Computed values

compound	space group	lab value	method	remark	result
indium pyrosilicate (In₂Si₂O₇)	P4₁2₁2, #92	-	HSE06 hybrid DFT	-	calculated min. direct gap 4.72 eV
Sc4In2O9	P-3c1	-	r2SCAN meta-GGA	-	calculated min. direct gap 4.44 eV
BeCd₂ZnAs₈	P1̄, #2	-	HSE06 hybrid DFT	-	calculated min. direct gap 0.95 eV
InGa3O6	R-3	In0.5Ga1.5O3 (alloy, monoclinic beta-Ga2O3 type (dominant), C2/m): band gap 4.55 eV (film)	r2SCAN meta-GGA	-	calculated min. direct gap 2.87 eV
Hf2SnO6	Pbcn	-	HSE06 hybrid DFT	-	calculated min. direct gap 5.22 eV; calculated density 8.71 g/cm3; energy relative to the most stable decomposition products 31 meV per atom
cubic zinc thioindate	Fd3̄m, #227	ZnIn2S4 (hexagonal, P63mc): band gap 2.4 eV (powder, UV-vis diffuse reflectance)	HSE06 hybrid DFT	-	calculated min. direct gap 2.56 eV
Mg₂GeTe₄	Pnma, #62	-	HSE06 hybrid DFT	-	calculated min. direct gap 1.26 eV
PbZnO₂	Ima2, #46	-	HSE06 hybrid DFT	-	calculated min. direct gap 3.46 eV; calculated density 8.07 g/cm3; energy relative to the most stable decomposition products 64 meV per atom
SrCaMg4BiSb3	P3m1	-	HSE06 hybrid DFT	-	calculated min. direct gap 1.89 eV
xenon(II) chloride (XeCl₂)	I4/mmm, #139	-	HSE06 hybrid DFT	-	calculated min. direct gap 4.42 eV
germanium(II) telluride (GeTe)	Pnma, #62	-	HSE06 hybrid DFT	-	calculated min. direct gap 0.82 eV
RbLuZnF₆	Imma, #74	-	PBE0	-	calculated min. direct gap 7.40 eV; calculated density 4.38 g/cm3; energy relative to the most stable decomposition products 47 meV per atom
Ag₄AsSe₄Cl	P2₁, #4	-	HSE06 hybrid DFT	-	calculated min. direct gap 1.40 eV; calculated fundamental gap including spin–orbit effects 1.36 eV
HPC-bismuth sesquioxide	-	Bi2O3 (phase not stated): band gap 2.8 eV (n-type); Bi2O3 (α (bismite), P21/c): density 9.371 g/cm³ (X-ray); Bi2O3 (β, tetragonal, P-421c): band gap 2.58 eV	r2SCANh	-	calculated min. direct gap 2.81 eV; calculated fundamental gap including spin–orbit effects 2.41 eV; calculated density 10.24 g/cm3; energy relative to the most stable decomposition products 61 meV per atom
Ir₇PtBi₆Sb₃S₇	R3, #146	-	HSE06 hybrid DFT	-	calculated min. direct gap 1.01 eV
BaPt(CN)₄	P4/mcc, #124	-	HSE06 hybrid DFT	-	calculated min. direct gap 3.54 eV; calculated fundamental gap including spin–orbit effects 3.32 eV
PbFCl-type calcium fluoride bromide	-	-	HSE06 hybrid DFT	-	calculated min. direct gap 6.60 eV; calculated fundamental gap including spin–orbit effects 6.43 eV
ZnHfO₃	R3̄c, #167	-	HSE06 hybrid DFT	-	calculated min. direct gap 5.28 eV
TlAgBi₂SnSe₂S₃	R3m, #160	-	HSE06 hybrid DFT	-	calculated min. direct gap 0.37 eV
enargite (Cu₃AsS₄)	-	smallest direct gap 1.44 eV (optical and photocurrent spectra)	HSE06 hybrid DFT	-	calculated min. direct gap 0.94 eV
LaSmO₂Te	I4mm, #107	-	HSE06 hybrid DFT	4f levels left out	calculated min. direct gap 3.01 eV
Mg₄CuAg₃Sb₄	Cc, #9	-	HSE06 hybrid DFT	-	calculated min. direct gap 0.68 eV
wurtzite CdSe	P63mc	band gap 1.75 eV (hexagonal), band gap 1.75 eV (298 K)	HSE06 hybrid DFT	-	calculated min. direct gap 1.58 eV; calculated fundamental gap including spin–orbit effects 1.45 eV
Sr₃Ni₂O₆	R3̄c, #167	-	r2SCAN+U	-	calculated min. direct gap 1.86 eV